* monoclinic ScTeSe4 (C2/m), nanosheet, 2-layer slab: LDA work function 6.18 eV
* LaCuAuGe2 (I-4m2), neutral Cu vacancy, 25-atom cell, from the pure elements: vdW-DF-cx (remark: doubtful: it includes the strain energy of another functional's geometry) defect formation energy 0.74 eV
* tetragonal YNi2Zn4 (P4_2/mnm), (001)-oriented surface, d_slab = 8.0 Å: PBEsol density of states within about 0.2 eV of the Fermi level 0.538 states/eV per atom
* trigonal MgCu8In3 (P3m1): HSE06 density of states within about 0.4 eV of the Fermi level 0.196 states/eV per atom
* Rh (Fm-3m), neutral Rh vacancy, 27-atom cell, from the pure elements: PBEsol defect formation energy 2.38 eV [observed: Rh (Fm-3m): vacancy formation energy 1.71 eV]
* Nb2WTiO8 (Cmmm): N12 (remark: doubtful: it includes the strain energy of another functional's geometry) energy of formation -2.43 eV per atom
* TaNb2Ru3GeSi2 (Amm2): PET-MAD-S 1.6 (machine-learned potential) volume 14.9 Å³ per atom
* HfTaVC2 (R3m), B substituting for C (next to 3 Ta and 3 V), 1 in 14: PET-MAD-S 1.6 (machine-learned potential) substitution energy 0.25 eV
* trigonal Y3PdAg2 (P-3m1), (11-20)-oriented surface, d_slab = 10.0 Å: rMS-RPBEl work function 3.04 eV
* Mg2Y2Cu (Ibam), (100) surface, 6.4 Å film: r²SCAN mean distance to the nearest neighbour 2.837 Å, distance between the film's outermost nuclei 5.568 Å, shortest distance between two atoms 2.722 Å
* AgZn2GaS2Se2 (Cm): PBEsol density 5.058 g/cm³, mean distance to the nearest neighbour 2.350 Å, lattice constant a 14.43 Å, lattice constant b 3.918 Å, lattice constant c 6.890 Å, β of the conventional cell 116.6 °
* orthorhombic ordered Cd0.6Zn0.4Se0.8Te0.2 (Imm2), neutral Cd vacancy (next to 2 Se and 2 Te), 30-site supercell, all Δμ = 0 relative to the elemental phases: PBEsol (remark: doubtful: it relaxed to a cell whose proportions differ from the given one's by over 8%) defect formation energy 2.05 eV
* A15 Nb3Pb: PET-OMat-S (machine-learned potential) energy of formation 0.11 eV per atom [observed: formation enthalpy -41.6 kJ/mol (high-temperature direct synthesis calorimetry)]
* PtNi2Cu5 (I4/mmm): MACE-MPA-0 (machine-learned potential) energy of formation -0.05 eV per atom
* tetragonal Zr3Pd4Sb4 (I-42m), neutral Zr antisite on the Sb site (site 1 of 2), 33-site supercell, all Δμ = 0 relative to the elemental phases: r²SCAN defect formation energy 3.67 eV
* tetragonal Ba2IrPt3Ge4 (P-4m2), neutral Pt self-interstitial, 30-site supercell, all Δμ = 0 relative to the elemental phases: PBEsol defect formation energy 1.45 eV